Calculated properties

With PBE, we obtain for millerite (nickel sulphide) an average volume per atom of 13.9 Å3/atom. In experiments on it, the volume is 14.02 Å³/atom (diffraction).
Calculations on copper metaborate CuB2O4 with revPBE yield a static k value of 8.1. Experimentally, it has a static permittivity of 5.3 (tetragonal, ceramic, 293 K, terahertz time domain spectroscopy).
Calculations on buetschliite (K2Ca(CO3)2) with PBE yield an isotropic shear modulus of 21.0 GPa, a Young's modulus (isotropic average) of 53.8 GPa, a polycrystalline Poisson's ratio ν of 0.279, an elastic stiffness constant C11 of 106 GPa, an elastic stiffness constant C12 of 32.0 GPa and an elastic stiffness constant C13 of 21.0 GPa.
With RPBE, we obtain for Pb5S2I6 in C2/m, #12 (remark: it relaxed far from the starting structure) a lattice constant a of 16.945 Å, a lattice constant b of 4.651 Å, a c of 15.993 Å and a β of 101.17 deg. In the lab, Pb5S2I6 (C2/m) shows a = 14.338, b = 4.437, c = 14.552 Å (single crystal, single-crystal X-ray diffraction, on the paper's own axes).
With HSE06, we obtain for spinel cadmium dichromium tetraoxide in Fd-3m, #227 (geometry from r2SCAN plus rVV10 nonlocal correlation) (remark: on the structure from r²SCAN+rVV10) a high-frequency dielectric constant of 4.45. Measurements on it find an electronic permittivity of 4.6 (cubic spinel, single crystal, infrared reflectivity fit).
Calculations on anatase (titanium(IV) oxide) with r²SCAN0 yield a calculated E_gap of 4.79 eV. Measurements on TiO2 (I41/amd) find a band gap of 3.2 eV (anatase).
With r²SCANh, we obtain for cubic GeTe in Fm-3m an average volume per atom of 26.5 Å3/atom. In experiments on GeTe (Fm-3m), the volume is 27.27 Å³/atom (diffraction).
Calculations on Cs3Nb2AsSe11 in Cc, #9 with PBE0 yield a lattice constant a of 15.491 Å, a lattice constant b of 14.332 Å, a c of 10.398 Å and a β of 96.81 deg.
Calculations on HfGeO4 in I41/a with vdW-DF2 yield a ΔHf of -2.75 eV per atom.
Calculations on X2-yttrium oxyorthosilicate with r²SCAN+D3 yield an average volume per atom of 13.2 Å3/atom. In the lab, it shows a volume of 13.32 Å³/atom (diffraction).
With rev-vdW-DF2, we obtain for NaBO2 in R-3c a ΔHf of -2.37 eV per atom. As measured, it has a formation enthalpy of -977 kJ/mol (298 K).
Calculations on BaHgSe2 in Pmc21, #26 with optB86b-vdW yield an average volume per atom of 31.0 Å3/atom. In the lab, BaHgSe2 (Pmc21) shows a volume of 30.76 Å³/atom (153 K, diffraction).
Calculations on β-FeSe in P4/nmm with RPBE (remark: in its own antiferromagnetic order) yield a magnetization M of 0.00 μB per atom.
With rev-vdW-DF2, we obtain for Au in Fm-3m a compressional wave velocity vp of 3.11 km s⁻¹, a transverse sound velocity of 1.04 km s⁻¹ and a Debye temperature of 135 K. Experimentally, it has a longitudinal speed of sound of 3240 m/s (293 K, hard-drawn), a transverse speed of sound of 1.2 km/s (approximate) and a Debye temperature of 165 K (fcc).
With r²SCAN+rVV10, we obtain for LaVI5O16 in P21/c, #14 an average volume per atom of 15.0 Å3/atom. In the lab, LaVI5O16 (P21/c) shows a volume of 15.52 Å³/atom (293 K, diffraction).
Calculations on α-quartz germanium(IV) oxide with r²SCAN0 yield a calculated E_gap of 6.87 eV. Experiment gives it a band gap of 6.6 eV (hexagonal, quartz type).
With RPBE, we obtain for C15 LaRu2 a ΔHf of -0.09 eV per atom.
Calculations on Ta4AlC3 in P63/mmc with HSE06 yield a lattice constant a of 3.081 Å and a c of 24.566 Å. Experiment gives it a = 3.112, c = 24.111 Å (293 K, diffraction).
With LDA, we obtain for ThMn12-type titanium dodecaberyllide a magnetization M of 0.00 μB per atom.
With rVV10, we obtain for YGa2 in P6/mmm, #191 a ΔHf of -0.60 eV per atom. In the lab, it shows a formation enthalpy of -204 kJ/mol, or -0.706 eV per atom (give or take 0.024, by direct synthesis calorimetry).
With B3LYP, we obtain for L12 ZrRh3 a lattice constant a of 3.970 Å. Experiment gives it a = 3.921 Å (Cu3Au type).
Calculations on cubic caesium tin chloride in Pm-3m, #221 with revPBE+D3 yield a calculated E_gap of 0.97 eV. Experimentally, CsSnCl3 (Pm-3m) has a band gap of 2.83 eV (cubic perovskite, powder, 300 K, UV-visible diffuse reflectance).
Calculations on K2EuGeSe5 in P21/c, #14 with BEEF-vdW yield a ΔHf of -1.06 eV per atom.
With HSE06+D3, we obtain for NaB3O5 (sodium triborate) in P21/c, #14 a calculated E_gap of 7.16 eV.